Computed values

With PET-OMAD-S (machine-learned potential), we obtain for WSe3 in No. 12 a volume of 22.2 Å3/atom.
Calculations on cubic perovskite SrNbO3 in No. 221 with DFT (r2SCAN) yield a volume of 13.2 Å3/atom. In experiments on SrNbO3 (Pnma), the volume is 13.07 Å³/atom (diffraction).
With PET-OMat-S (machine-learned potential), we obtain for CoNi2Al in No. 166 a volume of 11.6 Å3/atom.
Calculations on In2AlN3 in No. 164 (at 8 GPa) with MACE-MPA-0 (machine-learned potential) yield a volume of 11.0 Å3/atom.
With PBE+U, we obtain for Sr3PbV2O9 in No. 190 a volume of 15.0 Å3/atom.
With PET-MAD-S 1.6 (machine-learned potential), we obtain for CdZn2S2Se in No. 44 a volume of 22.3 Å3/atom.
Calculations on SiZrSnS6 in No. 156 with rev-vdW-DF2 yield a volume of 20.3 Å3/atom.
Calculations on face-centered cubic Ru with CHGNet 0.3.0 (machine-learned potential) yield a volume of 14.0 Å3/atom. In the lab, Ru (P63/mmc) shows a volume of 13.57 Å³/atom (diffraction).
With rigid-ion Morse (force field), we obtain for clinopyroxene MgGeO3 in No. 15 a volume of 11.6 Å3/atom. In the lab, it shows a volume of 10.88 Å³/atom (293 K, diffraction).
Calculations on 2H-ZnS (-2.4% biaxial strain in the (11-20) plane) with DFT-PBE yield a volume of 19.6 Å3/atom. In experiments on unstrained ZnS (P63mc), the volume is 19.81 Å³/atom (diffraction).
Calculations on Ge3Si in No. 156 with DFT (LDA) yield a volume of 21.2 Å3/atom.
With DFT-PBE, we obtain for LuTaO4 in No. 115 (at 3 GPa) a volume of 11.1 Å3/atom. Measurements on LuTaO4 (P2/c) at ambient pressure find a volume of 11.92 Å³/atom (diffraction).
With vdW-DF-cx, we obtain for Co3In2 in No. 164 (remark: not the ground state) a volume of 15.5 Å3/atom.
With PET-OMAD-S (machine-learned potential), we obtain for GeSc2Se2Te2 in Imm2 a volume of 25.4 Å3/atom.
With PET-OMat-S (machine-learned potential), we obtain for OsFe3B4 in No. 6 (-1% biaxial strain in the (001) plane) a volume of 8.6 Å3/atom.
With SevenNet-l3i5 (machine-learned potential), we obtain for quartz-type GaPO4 (at 16 GPa) a volume of 10.4 Å3/atom. Experimentally, GaPO4 (P3121) at ambient pressure has a volume of 12.60 Å³/atom (173 K, diffraction).
Calculations on CsBaSb4 in No. 6 (+0.5% biaxial strain in the (100) plane) with revPBE+D3(BJ) yield a volume of 38.3 Å3/atom.
Calculations on Zr2AgC in P63/mmc (-0.5% biaxial strain in the (0001) plane) with DFT-PBEsol yield a volume of 16.7 Å3/atom.
With PET-OMat-S+D3(BJ) (machine-learned potential), we obtain for trigonal In2S3 in No. 164 (-2% biaxial strain in the (0001) plane) a volume of 21.7 Å3/atom. When unstrained In2S3 (R-3c) is measured, the volume is 21.83 Å³/atom (diffraction).
With DFT-PBE, we obtain for InGaAl2O6 in No. 8 (-1.5% biaxial strain in the (100) plane) a volume of 11.1 Å3/atom.
With DFT-PBEsol, we obtain for edgarbaileyite (Hg6Si2O7) (+0.5% uniaxial strain along [010]) a volume of 16.9 Å3/atom. Measurements on unstrained Hg6Si2O7 (C2/m) find a volume of 16.74 Å³/atom (diffraction).
With DFT (r2SCAN), we obtain for Ga2AlAs2Sb in No. 44 (-2.25% uniaxial strain along [100]) a volume of 24.5 Å3/atom.
Calculations on cubic double perovskite Cs2NaBiI6 (-1.5% biaxial strain in the (111) plane) with DFT-PBE yield a volume of 48.4 Å3/atom.
Calculations on BaCaRu2O6 in No. 121 with MACE-MPA-0 (machine-learned potential) yield a volume of 12.7 Å3/atom.
With MACE-MPA-0 (machine-learned potential), we obtain for YCuOSe in R3m a volume of 18.3 Å3/atom.
Calculations on Si3CO8 in No. 5 (+1.5% biaxial strain in the (001) plane) with MACE-MPA-0 (machine-learned potential) yield a volume of 12.7 Å3/atom.
Calculations on Ba2Hf2N3F3 in No. 115 with DFT-PBE yield a volume of 15.8 Å3/atom.
With optB88-vdW, we obtain for SnCdO2 in No. 99 a volume of 18.2 Å3/atom.
With DFT (r2SCAN), we obtain for Tl2Ga2SeTe3 in No. 25 (at 4.5 GPa) a volume of 26.1 Å3/atom.
Calculations on GaAlN2 in No. 166 with DFT-PBEsol yield a volume of 8.8 Å3/atom.
Calculations on HfMo2N3 in No. 8 with DFT (r2SCAN) yield a volume of 10.6 Å3/atom.
With DFT-PBEsol, we obtain for Au5Sn in R32 (+1.6% biaxial strain in the (10-10) plane) a volume of 18.1 Å3/atom. When unstrained Au5Sn (R32) is measured, the volume is 17.88 Å³/atom (diffraction).